* B2 AlRu in Pm-3m: PBE calculated density 7.845 g/cm^3, mean distance to the closest neighbouring atom 2.601 Å, a-axis lattice constant 3.004 Å, mean distance d_avg of the 8 nearest atoms from the Al site 2.601 Å; vs measured: density = 7.95 g/cm³ (B2), a = 2.992 Å (diffraction)